Calculated properties

Within revTPSS, Zr3O [P6222] is found to have a mean atomic volume of 18 Å³ per atom. As measured, Zr3O (R-3c) has a volume of 17.83 Å³/atom (diffraction).